Computed values

r²SCAN run on TaW intermetallic [No. 166] finished: volume = 17.4 Å³ per atom
PBEsol run on calcium lead titanium oxide CaPbTi₂O₆ [No. 25] finished: formation energy = -2.83 eV per atom
r2SCAN+D3(BJ) run on TaGe₂Sb [No. 156] finished: volume = 24.3 Å³ per atom
mBJ run on cadmium manganese telluride CdMnTe₂ [No. 156] (remark: not the ground state) finished: calculated band gap = 1.04 eV [lab value: CdMnTe2 (alloy, F-43m): band gap 2.2 eV (293 K, optical absorption edge)]
vdW-DF2 run on lutecium (Lu) [No. 194], at a pressure of 2 GPa (remark: doubtful) finished: mean Fermi velocity = 2.903 10⁵ m/s
GFN1-xTB (tight binding) run on ordered GaP₀.₂₅As₀.₅Sb₀.₂₅ [No. 156] finished: shear modulus (Hill average) = 26.70 GPa, Young's modulus (Hill average) = 69.57 GPa, elastic constant C11 = 95.03 GPa, elastic constant C12 = 45.55 GPa, elastic constant C13 = 30.88 GPa, elastic constant C33 = 125.1 GPa
r²SCAN run on cobalt copper carbide CoCuC₂ [No. 38], at a pressure of 4.5 GPa (remark: doubtful: the run may have ended in a false, metastable or unconverged electronic or spin state) finished: density of states within about 0.2 eV of the Fermi level = 0.527 states/eV per atom, mean Fermi velocity = 3.045 10⁵ m/s
LDA run on Ge3Si3N8 [Pm] finished: hole mass (harmonic mean over directions) = 1.246 m_e
Stillinger-Weber (force field) run on ordered Cd₀.₄Zn₀.₆Se₀.₈Te₀.₂ [No. 44], -3% isotropic strain within the (001) plane finished: energy relative to the unstrained cell = 15.33 meV/atom, mean in-plane stress, positive in tension = -3.241 GPa
optB86b-vdW run on MnFe [Pm-3m] finished: volume = 10.8 Å³ per atom
r2SCAN+D3(BJ) run on sulvanite-type Cu3TaSe4 [P-43m], +0.8% uniaxial strain along [111] (remark: without LO-TO splitting) finished: highest zone-center phonon frequency = 281 cm⁻¹
PBEsol run on niobium(IV) selenide (NbSe₂), free-standing 2D crystal, ε_biax = +1.2% in plane finished: density of states within about 0.2 eV of the Fermi level = 0.884 states/eV per atom, energy relative to the unstrained cell = 3.375 meV/atom, mean in-plane stress, positive in tension = 1.456 N/m